Simulation summary

Crystal; Space group; System; Functional; Remark; Result; experiment
orthorhombic CdMg3O4; #65; under 5 GPa; r2SCAN; -; "lattice constant a 6.129 Å; lattice constant b 8.633 Å; cell parameter along the c axis 3.038 Å; crystal density 5.151 g/cm³; average nearest-neighbor distance ⟨d_NN⟩ 2.109 Å; shortest Cd nearest-neighbour distance 2.250 Å"; -
hexagonal CaMg2BN3; #194; biaxially strained by -0.5% in the (0001) plane; optB88-vdW; -; mean atomic volume 14.5 Å³ per atom; -
cubic IrTaGe; #216; biaxially strained by -1% in the (110) plane; r2SCAN; without LO-TO splitting; highest phonon wavenumber at q = 0 (without LO–TO splitting) 216 cm^-1; -
hexagonal TlNaS2; #187; -; SCAN; -; E_f -0.64 eV atom⁻¹; -
orthorhombic VAl2Ga3Fe6; #71; -; PBEsol; -; net spin moment 0.20 Bohr magnetons per atom; -
hexagonal LiO; P63/mmc; -1% uniaxial strain along [11-20]; HSE06; -; calculated lowest direct bandgap 4.212 eV; unstrained LiO (P63/mmc): optical gap 3.0 eV (powder, 295 K, UV/Vis diffuse reflectance)
tetragonal NbHf2C2N; #107; -; PBEsol; -; mean atomic volume 11.6 Å³ per atom; -
rhombohedral Hf2BiNaO6; #146; -; r2SCAN; -; calculated energy gap 3.72 eV; -
rhombohedral NaGeCl3; #161; biaxially strained by +2.25% in the (0001) plane; vdW-DF2; -; mean atomic volume 28.5 Å³ per atom; -
VS2IBr; P-1; -; vdW-DF3-opt2; -; E_f -0.85 eV atom⁻¹; -
hexagonal NiZrSb; #186; -; PBEsol; -; E_f -0.67 eV atom⁻¹; -
Ga5Sb3Se3; Pmm2; -; DD-r2SCANH; -; calculated energy gap 0.87 eV; -